Relaxed structures from a DFT study of Se on O's site in ZrO2 (P42/nmc)

They can include metastable forms and reference structures, such as a clean host or a free molecule. Learned potentials proposed many of the starting structures, and made any amorphous part.

A periodic cell (O39SeZr20, charge +4), relaxed in r2SCAN with forces of up to 0.61 eV/Å left:
60
Lattice="3.6008 7.2017 -5.2272 3.6008 7.2017 5.2272 7.2017 -3.6008 -5.2272" pbc="T T T"
Se 10.436 3.972 -9.49
O 10.051 2.239 -8.245
O 8.123 4.42 -7.712
Zr 6.32 4.576 -6.556
Zr 9.874 4.623 -6.437
O 9.704 2.702 -5.664
O 13.344 10.027 -5.585
O 6.33 2.778 -5.489
O 9.88 6.378 -5.389
O 7.332 -1.87 -5.329
O 6.156 6.462 -5.265
O 7.948 0.836 -5.076
O 8.048 4.66 -5.115
O 8.185 8.212 -5.057
O 4.509 4.358 -5.013
O 11.805 8.018 -5.008
Zr 8.038 2.76 -4.078
Zr 8.134 6.458 -3.986
Zr 4.541 2.508 -3.88
Zr 11.732 6.248 -3.891
Zr 8.064 9.942 -3.903
Zr 11.659 9.733 -3.841
Zr 8.226 -0.637 -3.728
Zr 4.865 5.776 -3.669
O 9.861 2.851 -3.057
O 6.331 2.337 -2.961
O 6.319 -0.789 -2.822
O 9.862 9.925 -2.796
O 2.692 2.718 -2.748
O 9.836 6.294 -2.745
O 6.376 9.95 -2.668
O 7.878 4.336 -2.604
O 6.46 6.297 -2.568
O 4.428 0.883 -2.381
O 11.645 8.116 -2.44
O 4.505 8.151 -2.434
O 8.073 8.164 -2.446
O 8.074 11.82 -2.352
O 8.248 0.935 -2.349
O 4.697 4.237 -2.297
Zr 9.706 4.453 -1.757
Zr 9.867 8.282 -1.379
Zr 2.703 0.975 -1.32
Zr 6.36 0.978 -1.338
Zr 2.714 4.456 -1.307
Zr 6.28 8.059 -1.315
Zr 6.372 11.54 -1.177
Zr 6.411 4.615 -1.088
O 6.525 2.765 -0.163
O 2.646 2.654 -0.055
O 8.257 4.912 -0.104
O 6.366 9.738 -0.093
O 6.22 6.404 -0.014
O 4.464 4.519 0.237
O 8.402 7.914 0.183
O 4.355 8.106 0.201
Zr 4.546 6.315 1.372
Zr 8.058 6.284 1.438
O 6.326 6.272 2.536
O 4.54 8.063 2.794

A periodic cell (O39SeZr20, charge +1, atomic moments summing to 0.8 μB), relaxed in r2SCAN with forces of up to 0.26 eV/Å left:
60
Lattice="3.6008 7.2017 -5.2272 3.6008 7.2017 5.2272 7.2017 -3.6008 -5.2272" pbc="T T T"
O 9.619 2.56 -7.936
O 8.068 4.517 -7.715
Zr 6.329 4.437 -6.566
Zr 9.828 4.477 -6.498
O 6.739 6.244 -5.803
O 6.169 2.645 -5.599
O 10.023 2.712 -5.39
O 9.883 6.244 -5.419
O 13.438 9.892 -5.367
O 8.122 4.398 -5.05
O 8.182 8.148 -5.072
O 4.521 4.507 -5.035
O 8.134 1.085 -4.945
O 11.652 8.065 -4.885
Se 4.894 8.02 -4.76
Zr 4.559 2.611 -4.038
Zr 7.983 6.288 -4.026
Zr 8.01 9.906 -3.968
Zr 11.59 9.978 -4.037
Zr 8.007 -0.511 -3.813
Zr 8.18 2.82 -3.805
Zr 11.657 6.298 -3.807
Zr 4.185 5.937 -3.651
O 6.205 6.001 -3.071
O 2.758 2.526 -2.998
O 6.308 2.895 -2.997
O 9.861 9.783 -2.933
O 6.238 10.008 -2.873
O 6.35 -0.956 -2.755
O 9.979 2.784 -2.775
O 9.788 6.245 -2.849
O 4.753 0.939 -2.525
O 7.934 8.036 -2.495
O 8.104 4.497 -2.399
O 8.153 11.754 -2.397
O 8.104 1.025 -2.3
O 4.352 4.399 -2.296
O 4.428 7.788 -2.232
O 11.632 7.816 -2.223
Zr 2.957 0.937 -1.518
Zr 6.249 4.503 -1.396
Zr 9.743 8.061 -1.429
Zr 9.808 4.541 -1.323
Zr 6.217 8.132 -1.271
Zr 6.401 11.74 -1.294
Zr 6.351 0.835 -1.169
Zr 2.561 4.538 -1.204
O 6.238 6.302 -0.395
O 6.4 2.709 -0.336
O 2.86 2.777 -0.33
O 6.346 9.94 -0.321
O 9.975 6.352 -0.169
O 8.059 8.035 0.123
O 8.099 4.564 0.16
O 4.629 4.492 0.276
O 4.555 8.141 0.357
Zr 4.548 6.276 1.249
Zr 8.174 6.301 1.285
O 6.356 6.533 2.183
O 4.52 8.222 3.154

A periodic cell (O95SeZr48, charge -4), relaxed in r2SCAN:
144
Lattice="0 -7.2017 10.4544 7.2017 -10.8025 0 7.2017 10.8025 0" pbc="T T T"
O 8.149 -6.331 0.156
O 8.104 -2.773 0.248
Se 8.142 -9.493 0.331
O 4.309 -6.29 0.286
O 4.487 -2.711 0.27
O 11.764 -2.684 0.264
O 4.65 0.834 0.27
O 8.11 0.845 0.307
O 11.586 0.835 0.274
O 4.734 4.516 0.331
O 8.113 4.482 0.26
O 8.124 8.098 0.254
Zr 4.504 2.654 1.24
Zr 8.075 -4.576 1.349
Zr 4.483 -4.532 1.308
Zr 11.719 -4.503 1.312
Zr 8.076 -1.001 1.309
Zr 4.482 -0.931 1.322
Zr 11.676 -0.92 1.342
Zr 8.092 2.669 1.311
Zr 11.687 2.673 1.251
Zr 8.102 6.265 1.267
Zr 0.868 -1.018 1.374
Zr 8.083 -7.525 1.887
O 9.949 -4.134 2.221
O 2.672 -4.403 2.309
O 6.23 -4.206 2.307
O 2.685 -0.886 2.322
O 9.873 -0.866 2.34
O 13.492 -0.888 2.335
O 6.29 -0.829 2.325
O 9.91 2.731 2.32
O 6.273 2.762 2.321
O 6.34 6.403 2.313
O 6.163 -8.191 2.437
O 10.025 -8.079 2.455
O 8.102 4.532 2.841
O 4.498 -6.165 2.855
O 0.893 -2.621 2.895
O 4.461 -2.571 2.924
O 11.73 -2.585 2.928
O 8.071 -2.545 2.922
O 11.667 0.83 2.903
O 4.494 0.878 2.885
O 8.088 0.969 2.898
O 4.484 4.718 2.904
O 8.095 -9.969 3.048
O 8.163 -5.545 3.175
Zr 6.277 -9.853 3.942
Zr 6.391 -6.364 3.86
Zr 2.724 -6.325 3.886
Zr 6.274 -2.769 3.919
Zr 9.885 -2.751 3.883
Zr 2.691 -2.684 3.921
Zr 13.495 -2.679 3.933
Zr 2.692 0.927 3.935
Zr 6.285 0.854 3.914
Zr 9.881 0.852 3.919
Zr 6.282 4.487 3.881
Zr 9.865 -6.374 3.958
O 2.66 -4.5 4.895
O 13.527 -4.504 4.911
O 6.361 2.68 4.906
O 9.829 2.671 4.905
O 6.312 -11.679 4.97
O 6.218 -4.514 5.014
O 10.015 -4.487 4.984
O 2.701 -0.88 4.961
O 6.291 -0.936 4.952
O 9.917 -0.937 4.959
O 9.944 -8.153 5.103
O 6.266 -8.116 5.096
O 8.099 4.49 5.432
O 4.463 -9.91 5.505
O 4.373 -6.338 5.492
O 11.77 -6.346 5.501
O 0.9 -2.695 5.478
O 4.449 -2.715 5.503
O 8.103 -2.75 5.487
O 11.782 -2.702 5.514
O 8.097 0.84 5.5
O 4.559 0.885 5.505
O 8.102 -9.896 5.573
O 8.135 -6.311 5.576
Zr 0.898 -4.527 6.447
Zr 8.092 -11.703 6.526
Zr 4.567 -8.112 6.533
Zr 11.642 -8.129 6.547
Zr 4.551 -4.536 6.493
Zr 11.661 -4.521 6.495
Zr 4.511 -0.922 6.527
Zr 8.103 -0.948 6.518
Zr 11.696 -0.914 6.53
Zr 8.099 2.69 6.474
Zr 8.1 -8.112 6.565
Zr 8.094 -4.509 6.557
O 2.734 -8.097 7.509
O 2.692 -4.565 7.485
O 13.51 -4.576 7.498
O 6.312 -0.88 7.544
O 9.894 -0.897 7.546
O 6.267 2.699 7.522
O 6.303 -11.725 7.572
O 9.897 -11.749 7.551
O 6.326 -8.171 7.641
O 9.88 -8.159 7.646
O 6.314 -4.485 7.588
O 9.89 -4.468 7.568
O 0.902 -6.405 7.986
O 8.091 -13.569 8.053
O 8.108 -9.995 8.144
O 4.511 -9.934 8.113
O 4.609 -6.33 8.053
O 8.106 -6.317 8.143
O 11.612 -6.327 8.072
O 4.524 -2.684 8.091
O 8.095 -2.683 8.104
O 11.694 -2.692 8.091
O 4.489 0.869 8.11
O 8.107 0.952 8.096
Zr 2.763 -6.323 8.976
Zr 13.459 -6.315 9.004
Zr 6.303 -13.542 9.113
Zr 2.702 -9.895 9.13
Zr 2.683 -2.735 9.091
Zr 9.904 -2.724 9.148
Zr 6.303 0.912 9.128
Zr 6.307 -9.97 9.172
Zr 9.902 -9.966 9.175
Zr 6.332 -6.364 9.201
Zr 9.881 -6.371 9.206
Zr 6.291 -2.721 9.164
O 5.859 -15.278 10.007
O 3.205 -4.473 9.965
O 10.045 -11.776 10.149
O 2.756 -8.096 10.115
O 13.535 -8.091 10.131
O 6.383 -0.879 10.132
O 9.85 -0.887 10.133
O 6.222 -11.784 10.189
O 6.365 -8.18 10.195
O 9.866 -8.18 10.212
O 6.396 -4.541 10.167
O 9.831 -4.541 10.157

A periodic cell (O95SeZr48, charge -3, atomic moments summing to 0.7 μB), relaxed in r2SCAN:
144
Lattice="0 -7.2017 10.4544 7.2017 -10.8025 0 7.2017 10.8025 0" pbc="T T T"
O 8.104 -2.724 0.248
O 8.125 4.479 0.248
Se 8.193 -9.518 0.32
O 4.358 -6.267 0.266
O 8.215 -6.331 0.268
O 4.525 -2.727 0.259
O 11.783 -2.67 0.254
O 4.646 0.841 0.262
O 11.621 0.846 0.268
O 8.108 0.868 0.291
O 4.695 4.543 0.326
O 8.141 8.091 0.252
Zr 4.493 2.668 1.225
Zr 11.666 2.695 1.232
Zr 4.495 -4.522 1.326
Zr 8.085 -4.518 1.303
Zr 11.731 -4.473 1.318
Zr 8.062 -0.957 1.316
Zr 4.474 -0.93 1.29
Zr 11.677 -0.905 1.346
Zr 8.078 2.681 1.31
Zr 8.107 6.257 1.261
Zr 0.87 -1.042 1.371
Zr 8.03 -7.614 1.941
O 9.946 -4.088 2.174
O 2.68 -4.423 2.309
O 6.262 -4.306 2.334
O 2.692 -0.883 2.331
O 9.863 -0.883 2.338
O 13.512 -0.864 2.343
O 6.265 -0.824 2.327
O 9.899 2.716 2.321
O 6.265 2.781 2.318
O 6.354 6.407 2.319
O 6.117 -8.226 2.443
O 10.017 -7.944 2.443
O 4.504 -6.205 2.844
O 8.108 4.53 2.836
O 11.687 -6.039 2.939
O 0.903 -2.626 2.906
O 4.475 -2.629 2.896
O 8.054 -2.561 2.907
O 11.745 -2.58 2.923
O 11.652 0.791 2.909
O 4.469 0.93 2.871
O 8.071 0.958 2.886
O 8.279 -5.657 3.037
O 8.109 -9.881 3.051
Zr 6.262 -9.875 3.944
Zr 6.408 -6.365 3.883
Zr 2.734 -6.334 3.876
Zr 6.277 -2.761 3.922
Zr 2.701 -2.712 3.916
Zr 9.885 -2.731 3.869
Zr 13.501 -2.692 3.942
Zr 6.267 0.863 3.916
Zr 9.87 0.856 3.915
Zr 6.291 4.496 3.877
Zr 9.917 -6.403 4.049
Zr 2.697 0.873 3.952
O 2.685 -4.516 4.896
O 13.518 -4.511 4.927
O 6.303 -0.935 4.944
O 6.326 2.691 4.912
O 9.863 2.674 4.91
O 6.326 -11.695 4.978
O 6.293 -4.516 5.007
O 9.991 -4.477 4.958
O 2.721 -0.908 4.962
O 9.913 -0.925 4.955
O 9.969 -8.198 5.105
O 6.268 -8.133 5.097
O 8.105 4.485 5.423
O 4.481 -9.917 5.498
O 4.427 -6.334 5.469
O 11.715 -6.347 5.516
O 0.915 -2.714 5.499
O 4.487 -2.731 5.488
O 8.117 -2.729 5.484
O 11.771 -2.701 5.505
O 4.573 0.862 5.503
O 8.093 0.86 5.489
O 8.118 -9.923 5.579
O 8.168 -6.321 5.562
Zr 8.093 -11.722 6.548
Zr 4.573 -8.114 6.521
Zr 0.901 -4.545 6.465
Zr 4.555 -4.546 6.487
Zr 8.095 -4.496 6.545
Zr 11.669 -4.508 6.497
Zr 4.513 -0.94 6.535
Zr 8.105 -0.933 6.514
Zr 11.698 -0.913 6.523
Zr 8.107 2.697 6.476
Zr 11.662 -8.15 6.555
Zr 8.1 -8.136 6.56
O 9.903 -11.753 7.549
O 2.735 -8.096 7.503
O 2.709 -4.584 7.472
O 13.507 -4.573 7.508
O 6.314 -0.884 7.545
O 9.902 -0.907 7.545
O 6.284 2.693 7.53
O 6.3 -11.732 7.578
O 6.337 -8.18 7.637
O 9.882 -8.152 7.642
O 6.313 -4.477 7.583
O 9.895 -4.477 7.561
O 0.904 -6.392 7.981
O 4.622 -6.345 8.035
O 8.098 -13.578 8.107
O 8.115 -9.994 8.145
O 4.513 -9.935 8.104
O 8.109 -6.309 8.131
O 11.63 -6.332 8.078
O 4.523 -2.678 8.085
O 8.1 -2.685 8.099
O 11.701 -2.707 8.084
O 4.496 0.878 8.103
O 8.116 0.937 8.088
Zr 2.781 -6.325 8.957
Zr 13.464 -6.31 9.023
Zr 6.287 -13.534 9.12
Zr 2.704 -9.901 9.12
Zr 2.703 -2.717 9.12
Zr 9.903 -2.712 9.139
Zr 6.31 0.914 9.128
Zr 6.308 -9.956 9.164
Zr 9.907 -9.933 9.169
Zr 9.889 -6.356 9.188
Zr 6.34 -6.345 9.192
Zr 6.291 -2.713 9.154
O 3.228 -4.48 9.938
O 5.911 -15.273 10.033
O 10.021 -11.739 10.142
O 2.794 -8.112 10.109
O 13.564 -8.091 10.136
O 6.393 -0.879 10.139
O 9.862 -0.888 10.135
O 6.292 -11.775 10.201
O 6.356 -8.16 10.19
O 9.884 -8.153 10.213
O 6.379 -4.525 10.169
O 9.866 -4.53 10.156

A periodic cell (O95SeZr48, charge -1, atomic moments summing to 0.7 μB), relaxed in r2SCAN:
144
Lattice="0 -7.2017 10.4544 7.2017 -10.8025 0 7.2017 10.8025 0" pbc="T T T"
O 7.806 -6.31 0.238
Se 7.757 -9.785 0.341
O 4.312 -6.236 0.321
O 8.083 -2.758 0.296
O 4.439 -2.674 0.31
O 11.584 -2.746 0.286
O 4.543 0.904 0.278
O 8.076 0.875 0.305
O 11.438 0.899 0.332
O 4.611 4.519 0.274
O 8.043 4.512 0.268
O 8.026 8.14 0.28
Zr 11.775 -4.503 1.324
Zr 8.188 -0.955 1.315
Zr 4.613 -0.878 1.326
Zr 11.787 -0.901 1.266
Zr 4.604 2.716 1.283
Zr 8.182 2.693 1.306
Zr 11.805 2.717 1.265
Zr 8.166 6.277 1.286
Zr 8.222 -4.555 1.357
Zr 4.578 -4.478 1.354
Zr 1.104 -1.118 1.521
Zr 8.38 -7.718 1.578
O 6.381 -7.92 2.342
O 2.734 -4.452 2.347
O 13.591 -0.956 2.316
O 6.361 2.725 2.335
O 9.973 2.72 2.345
O 6.377 6.384 2.318
O 6.374 -4.516 2.365
O 10.001 -4.395 2.416
O 6.384 -0.907 2.363
O 9.97 -0.877 2.354
O 10.13 -8.081 2.54
O 2.859 -0.947 2.466
O 8.168 4.528 2.835
O 4.53 -6.227 2.921
O 4.598 -2.739 2.93
O 8.171 -2.67 2.893
O 11.774 -2.645 2.886
O 4.598 0.862 2.892
O 8.183 0.933 2.894
O 11.832 0.928 2.874
O 4.606 4.607 2.875
O 8.236 -9.885 3.041
O 8.201 -6.174 3.03
O 1.001 -2.695 2.96
Zr 6.41 -9.884 3.935
Zr 2.738 -6.307 3.905
Zr 6.392 -2.695 3.933
Zr 9.983 -2.666 3.903
Zr 13.546 -2.679 3.922
Zr 6.396 0.902 3.919
Zr 10.01 0.913 3.89
Zr 6.396 4.513 3.912
Zr 6.307 -6.283 3.96
Zr 10.082 -6.241 3.979
Zr 2.827 -2.706 4.003
Zr 2.833 0.93 3.998
O 13.609 -4.481 4.903
O 6.387 2.711 4.905
O 6.388 -11.675 4.955
O 6.37 -8.1 4.973
O 9.938 -8.045 5.045
O 2.763 -4.525 4.988
O 6.32 -4.467 4.996
O 9.97 -4.455 5.007
O 2.766 -0.884 5.023
O 6.321 -0.896 4.969
O 9.977 -0.874 4.955
O 9.948 2.704 4.96
O 8.153 4.506 5.429
O 4.548 -9.886 5.5
O 4.578 -6.31 5.518
O 11.757 -6.273 5.467
O 0.98 -2.683 5.53
O 4.503 -2.695 5.54
O 8.141 -2.678 5.495
O 11.777 -2.673 5.475
O 4.532 0.928 5.507
O 8.135 0.895 5.499
O 8.162 -9.881 5.587
O 8.109 -6.266 5.568
Zr 4.516 -8.11 6.55
Zr 11.602 -8.085 6.544
Zr 0.909 -4.499 6.496
Zr 11.616 -4.449 6.53
Zr 8.082 -0.892 6.54
Zr 11.677 -0.883 6.541
Zr 8.107 2.714 6.493
Zr 8.093 -11.685 6.56
Zr 8.088 -8.069 6.569
Zr 4.519 -4.504 6.557
Zr 8.081 -4.47 6.562
Zr 4.475 -0.877 6.562
O 13.471 -4.56 7.447
O 6.259 2.772 7.454
O 6.286 -11.73 7.569
O 9.885 -11.723 7.618
O 9.855 -8.184 7.628
O 2.72 -8.061 7.582
O 6.297 -8.1 7.6
O 2.709 -4.523 7.601
O 6.307 -4.464 7.6
O 9.862 -4.426 7.592
O 6.295 -0.876 7.572
O 9.881 -0.825 7.555
O 0.898 -6.312 7.988
O 11.516 -6.307 8.008
O 8.079 -13.577 8.125
O 4.489 -9.887 8.12
O 4.524 -6.281 8.123
O 8.086 -6.296 8.139
O 4.487 -2.691 8.126
O 11.64 -2.656 8.062
O 8.085 -2.637 8.11
O 4.466 0.875 8.091
O 8.07 0.999 8.117
O 8.061 -9.962 8.163
Zr 13.368 -6.294 8.855
Zr 6.253 -13.476 9.129
Zr 2.695 -6.287 9.097
Zr 2.693 -2.724 9.141
Zr 6.257 0.909 9.126
Zr 2.682 -9.859 9.15
Zr 6.279 -9.921 9.177
Zr 9.871 -9.946 9.18
Zr 6.307 -6.316 9.182
Zr 9.845 -6.315 9.236
Zr 6.299 -2.683 9.169
Zr 9.884 -2.679 9.159
O 5.739 -15.279 9.898
O 13.093 -8.104 9.975
O 9.769 -0.843 10.147
O 9.847 -11.782 10.22
O 6.127 -11.688 10.174
O 2.698 -8.074 10.23
O 6.295 -8.125 10.21
O 9.794 -8.149 10.191
O 6.317 -4.51 10.178
O 9.758 -4.474 10.167
O 6.285 -0.862 10.171
O 2.78 -4.452 10.26

A periodic cell (O95SeZr48, charge +1, atomic moments summing to 0.8 μB), relaxed in r2SCAN with forces of up to 0.11 eV/Å left:
144
Lattice="0 -7.2017 10.4544 7.2017 -10.8025 0 7.2017 10.8025 0" pbc="T T T"
O 4.531 0.912 0.218
O 11.649 0.881 0.219
O 8.097 4.469 0.226
O 4.435 -6.26 0.271
O 8.081 -6.235 0.303
O 4.537 -2.723 0.277
O 8.096 -2.671 0.276
O 11.735 -2.68 0.26
Se 0.842 0.924 0.286
O 8.099 0.899 0.262
O 4.454 4.471 0.266
O 8.098 8.028 0.266
Zr 11.731 2.705 1.239
Zr 4.511 -4.498 1.327
Zr 11.709 -4.503 1.306
Zr 8.104 -4.403 1.329
Zr 4.499 -0.894 1.258
Zr 8.108 -0.882 1.324
Zr 11.718 -0.878 1.279
Zr 4.524 2.674 1.285
Zr 8.122 2.689 1.307
Zr 8.119 6.194 1.297
Zr 0.907 -1.257 1.538
Zr 8.175 -7.738 1.596
O 2.693 -4.494 2.347
O 6.297 -0.893 2.341
O 9.928 -0.886 2.344
O 6.301 2.684 2.334
O 9.922 2.686 2.316
O 6.331 6.314 2.312
O 6.304 -7.983 2.355
O 9.98 -7.993 2.449
O 6.317 -4.502 2.369
O 9.902 -4.489 2.352
O 2.723 -0.979 2.38
O 13.5 -0.968 2.406
O 4.477 0.89 2.848
O 11.761 0.915 2.84
O 8.115 4.479 2.819
O 4.492 -6.267 2.878
O 4.52 -2.728 2.896
O 8.108 -2.674 2.867
O 11.695 -2.737 2.877
O 8.112 0.895 2.87
O 4.546 4.577 2.875
O 8.126 -9.855 3.042
O 8.128 -6.207 3.004
O 0.908 -2.765 2.981
Zr 2.703 -6.31 3.898
Zr 6.307 -2.676 3.917
Zr 9.909 -2.671 3.907
Zr 6.298 0.899 3.898
Zr 9.94 0.909 3.884
Zr 6.332 4.502 3.898
Zr 6.32 -9.908 3.96
Zr 6.243 -6.269 3.962
Zr 10.004 -6.267 3.977
Zr 2.766 -2.712 3.984
Zr 13.446 -2.709 3.97
Zr 2.721 0.906 3.976
O 13.501 -4.516 4.935
O 9.921 -0.884 4.947
O 6.3 2.702 4.933
O 9.919 2.698 4.921
O 6.324 -11.7 4.995
O 6.313 -8.091 4.976
O 9.902 -8.087 5.009
O 2.72 -4.523 4.975
O 6.287 -4.465 4.986
O 9.934 -4.458 4.98
O 2.697 -0.895 4.992
O 6.293 -0.891 4.955
O 8.11 4.499 5.408
O 4.516 -9.902 5.468
O 4.536 -6.298 5.471
O 8.107 -6.274 5.543
O 11.688 -6.298 5.463
O 0.914 -2.708 5.545
O 4.482 -2.685 5.498
O 8.108 -2.679 5.471
O 11.732 -2.678 5.473
O 4.498 0.901 5.48
O 8.104 0.905 5.474
O 8.107 -9.899 5.584
Zr 4.558 -8.111 6.498
Zr 11.65 -8.112 6.511
Zr 0.927 -4.526 6.512
Zr 4.54 -4.488 6.524
Zr 8.098 -4.467 6.535
Zr 11.65 -4.477 6.505
Zr 8.099 -0.885 6.518
Zr 11.706 -0.882 6.538
Zr 8.087 2.714 6.488
Zr 8.102 -11.705 6.571
Zr 8.107 -8.081 6.554
Zr 4.493 -0.887 6.553
O 2.73 -8.041 7.499
O 13.48 -4.567 7.489
O 6.259 2.751 7.528
O 6.294 -11.719 7.595
O 9.906 -11.739 7.605
O 9.886 -8.153 7.605
O 6.319 -8.148 7.59
O 2.739 -4.536 7.575
O 6.322 -4.456 7.586
O 9.877 -4.442 7.576
O 6.304 -0.864 7.563
O 9.897 -0.874 7.555
O 0.905 -6.307 7.97
O 4.601 -6.299 8.033
O 11.581 -6.292 8.015
O 4.504 -9.91 8.081
O 8.103 -6.304 8.118
O 4.5 -2.701 8.104
O 11.692 -2.693 8.072
O 8.095 -2.648 8.093
O 4.501 0.9 8.094
O 8.102 0.976 8.108
O 8.092 -13.572 8.156
O 8.104 -9.961 8.161
Zr 13.392 -6.244 8.911
Zr 2.797 -6.368 8.951
Zr 6.267 -13.461 9.143
Zr 2.717 -9.934 9.124
Zr 6.307 -2.706 9.13
Zr 9.903 -2.704 9.13
Zr 6.293 0.897 9.141
Zr 6.295 -9.903 9.156
Zr 9.902 -9.905 9.154
Zr 6.335 -6.301 9.174
Zr 9.867 -6.314 9.182
Zr 2.706 -2.704 9.164
O 6.037 -15.262 10.045
O 2.867 -8.144 10.1
O 6.299 -11.696 10.208
O 9.917 -11.697 10.201
O 6.301 -8.098 10.195
O 9.889 -8.112 10.206
O 13.5 -8.065 10.165
O 2.652 -4.553 10.218
O 6.301 -4.497 10.188
O 9.889 -4.502 10.175
O 6.269 -0.913 10.163
O 9.882 -0.899 10.172

A periodic cell (O95SeZr48, charge +3, atomic moments summing to 0.8 μB), relaxed in r2SCAN with forces of up to 0.14 eV/Å left:
144
Lattice="0 -7.2017 10.4544 7.2017 -10.8025 0 7.2017 10.8025 0" pbc="T T T"
O 8.186 -6.118 0.234
O 8.153 -2.629 0.235
O 4.578 0.929 0.206
O 11.754 0.931 0.218
O 4.56 -6.301 0.266
O 4.571 -2.743 0.257
O 11.808 -2.652 0.288
O 8.134 0.912 0.257
O 4.52 4.519 0.266
O 8.125 4.466 0.284
O 8.159 7.999 0.269
Se 1.161 0.887 0.444
Zr 4.478 -4.508 1.319
Zr 11.684 -4.469 1.313
Zr 8.073 -4.33 1.329
Zr 4.457 -0.93 1.259
Zr 8.063 -0.869 1.334
Zr 11.656 -0.87 1.304
Zr 4.438 2.738 1.308
Zr 11.657 2.741 1.332
Zr 8.06 2.696 1.356
Zr 8.077 6.177 1.356
Zr 7.966 -7.636 1.468
Zr 0.733 -1.325 1.596
O 9.806 -8.07 2.344
O 9.869 -4.529 2.34
O 2.654 -1.067 2.307
O 6.271 -0.878 2.342
O 9.882 2.678 2.347
O 6.246 -8.014 2.44
O 2.678 -4.508 2.361
O 6.291 -4.497 2.361
O 9.891 -0.9 2.354
O 6.256 2.66 2.362
O 6.275 6.222 2.362
O 13.368 -1.044 2.502
O 8.033 -10.043 2.838
O 4.407 0.876 2.831
O 11.708 0.907 2.835
O 4.446 -6.285 2.874
O 11.642 -2.811 2.912
O 4.505 -2.715 2.866
O 8.08 -2.671 2.859
O 8.074 0.889 2.87
O 4.471 4.451 2.884
O 8.076 4.46 2.94
O 8.059 -6.205 2.96
O 0.831 -2.833 2.982
Zr 2.738 -2.68 3.938
Zr 6.274 -2.677 3.914
Zr 9.872 -2.703 3.934
Zr 2.642 0.931 3.911
Zr 6.234 0.889 3.88
Zr 9.885 0.881 3.903
Zr 6.258 -9.897 3.957
Zr 2.683 -6.291 3.97
Zr 6.204 -6.265 3.977
Zr 9.915 -6.271 3.954
Zr 13.381 -2.703 4.03
Zr 6.25 4.493 3.954
O 2.673 -0.864 4.939
O 9.869 2.673 4.937
O 6.285 -11.676 5.027
O 6.265 -8.086 4.99
O 9.89 -8.089 4.952
O 2.66 -4.474 4.969
O 6.245 -4.461 4.986
O 9.931 -4.489 4.991
O 13.505 -4.517 5.011
O 6.263 -0.898 4.956
O 9.939 -0.918 4.967
O 6.325 2.67 4.983
O 4.469 -6.283 5.446
O 4.49 -9.897 5.457
O 8.082 -9.871 5.455
O 8.076 -6.276 5.512
O 11.713 -6.308 5.476
O 4.45 -2.668 5.469
O 8.101 -2.692 5.474
O 11.736 -2.701 5.522
O 0.879 -2.646 5.508
O 8.12 0.843 5.464
O 4.494 0.917 5.47
O 8.113 4.505 5.668
Zr 8.125 -11.642 6.545
Zr 4.552 -8.101 6.501
Zr 8.119 -8.087 6.523
Zr 11.74 -8.105 6.536
Zr 4.551 -4.469 6.516
Zr 8.123 -4.478 6.533
Zr 0.939 -4.401 6.496
Zr 4.54 -0.871 6.512
Zr 11.731 -0.87 6.535
Zr 8.132 2.606 6.476
Zr 11.726 -4.511 6.556
Zr 8.131 -0.933 6.551
O 2.712 -7.829 7.491
O 2.717 -4.705 7.542
O 6.315 -11.704 7.605
O 9.954 -11.676 7.565
O 6.348 -8.208 7.57
O 9.907 -8.148 7.555
O 13.574 -4.696 7.613
O 6.358 -4.371 7.573
O 9.895 -4.439 7.586
O 6.318 -0.856 7.579
O 9.939 -0.904 7.588
O 6.371 2.927 7.619
O 4.787 -6.276 7.955
O 11.58 -6.282 8.037
O 8.15 -13.551 8.099
O 8.139 -9.954 8.102
O 4.485 -9.87 8.059
O 8.122 -6.297 8.083
O 11.776 -2.772 8.11
O 4.498 -2.727 8.078
O 8.136 -2.62 8.129
O 4.592 0.999 8.105
O 8.151 0.99 8.098
Zr 3.121 -6.304 9.022
Zr 6.309 -9.88 9.118
Zr 9.942 -9.849 9.109
O 0.986 -6.306 9.094
Zr 13.258 -6.261 9.133
Zr 6.319 -2.701 9.133
Zr 9.949 -2.718 9.136
Zr 6.345 -13.445 9.164
Zr 2.746 -9.966 9.171
Zr 6.423 -6.283 9.217
Zr 9.854 -6.274 9.168
Zr 2.75 -2.619 9.164
Zr 6.355 0.898 9.19
O 3.005 -8.134 10.045
O 6.349 -11.675 10.194
O 10.023 -11.626 10.168
O 6.333 -8.091 10.195
O 9.977 -8.067 10.188
O 2.825 -4.481 10.15
O 6.347 -4.482 10.2
O 9.951 -4.499 10.2
O 6.322 -0.896 10.185
O 9.969 -0.935 10.2
O 6.397 -15.253 10.259
O 13.607 -8.055 10.321
